Simulation summary

HSE06 gives Sr₅LaV₂O₇N₃ (#4) a theoretical direct band gap of 2.15 eV.

r2SCAN+rVV10 gives the (21-31) surface of Ba8Pt3Bi3 (R3) a surface energy γ of 0.56 J m-2.

RPBE predicts that the (111) face of Li₂RhSb (#216) has an energy of hydrogen adsorption with the revised Perdew–Burke–Ernzerhof (RPBE) functional of -0.44 eV.

r2SCAN+rVV10 predicts that Cd3AsCl3 (Pnma) has a net magnetic moment μ of 0.00 μB/atom.

PBEsol predicts that Rb2MoO4 (Pnma) has a net magnetic moment μ of 0.00 μB/atom.

r²SCAN predicts that Y₂Fe₃Co (#166) has a mean energy for a set of vacant lattice sites of 2.46 eV.

r²SCAN predicts that Ca₆Cu₅AgBiP₅ (#189) has a cell volume per atom of 19.9 Å³/atom.

r²SCAN predicts that TbP₅O₁₄ (#14) has a cell volume per atom of 12.5 Å³/atom.

r2SCAN+rVV10 gives ZrW2O8 (C2) a modulus of rigidity (G) of 59 GPa and a Young's modulus E of 144 GPa.

r²SCAN gives Be₂Sn₃Se₃S₃Cl₄ (#2) (no spin) a cell volume per atom of 30.0 Å³/atom.

r²SCAN gives LiNi3Al2 (P-3m1) (remark: the magnetic order is undecided) a net magnetic moment μ of 0.11 μB/atom.

r²SCAN gives TiSiSb (P4/nmm) an enthalpy of formation of -0.48 eV atom⁻¹.

r²SCAN predicts that FeB3 (P21/m) has a bulk modulus of 284 GPa.

rev-vdW-DF2 predicts that ScTe2 (P-3m1) has a cell volume per atom of 29.5 Å³/atom.

r²SCAN predicts that Bi₄TiSi₂O₁₂ (#122) has a net magnetic moment μ of 0.00 μB/atom.

PBEsol predicts that Na₃LiNb₄O₁₂ (#148) has a modulus of rigidity (G) of 36 GPa and a Young's modulus E of 93 GPa.

r2SCAN+rVV10 gives the (110) face of Heusler Ru₂VGa a work function φ of 4.75 eV.

r2SCAN+rVV10 gives TaW₇ (#229) an enthalpy of formation of -0.06 eV atom⁻¹.

HSE06 gives Al₁₆Ti₇OsO₄₀ (#25) (remark: the magnetic order is undecided) a net magnetic moment μ of 0.03 μB/atom.

Measurements on MgPt3 (P4/mmm) find a volume of 14.00 Å³/atom (diffraction). r2SCAN+rVV10 predicts that MgPt₃ (#139) has a cell volume per atom of 15.1 Å³/atom.

r²SCAN predicts that GdAg24AlRh6F48 (P-1) has a bulk modulus of 64 GPa.

r²SCAN predicts that hexagonal close-packed Pt has an enthalpy of formation of 0.06 eV atom⁻¹.

r²SCAN gives TbIr₃B₂ (#191) a cell volume per atom of 13.4 Å³/atom.

r2SCAN+rVV10 predicts that MgTaF7 (Imma) has an enthalpy of formation of -3.60 eV atom⁻¹.

r2SCANh predicts that PbLu₁₅W₇TcO₄₈ (#1) has an enthalpy of formation of -3.12 eV atom⁻¹.

r2SCAN+rVV10 gives ordered Hg₀.₈Cd₀.₂Te (#4) a theoretical density of 6.88 g/cm³, an energy relative to the most stable decomposition products of 43 meV per atom and an energy of cohesion of 1.87 eV atom⁻¹.

G0W0@r2SCAN, with the vacuum from r2SCAN predicts that the (10-10) face of Y₂MgGeO₆ (#146) (remark: a learned potential puts a cut that couldn't be used 0.13 J/m² lower) has an EA (G0W0, most stable surface) of 0.03 eV and an ionisation potential of the most stable crystal face from one-shot GW of 7.36 eV.

r²SCAN gives ThRu₂P₂ (#62) a modulus of rigidity (G) of 47 GPa and a Young's modulus E of 130 GPa.

r²SCAN predicts that Rb₂CuNbOTe₃ (#14) has a modulus of rigidity (G) of 8 GPa and a Young's modulus E of 20 GPa.

In experiments on Li2CdGeSe4 (orthorhombic), the band gap is 2.5 eV. r2SCAN+rVV10 predicts that Li₂CdGeSe₄ (#121) has a theoretical energy gap of 1.89 eV.

r²SCAN predicts that AgAu2Al6 (P-3m1) has a net magnetic moment μ of 0.00 μB/atom.

When Mg3(PO4)2 (P21/c) is measured, the volume is 12.18 Å³/atom (diffraction). HSE06 predicts that Mg₃(PO₄)₂ (#64) has a cell volume per atom of 9.9 Å³/atom.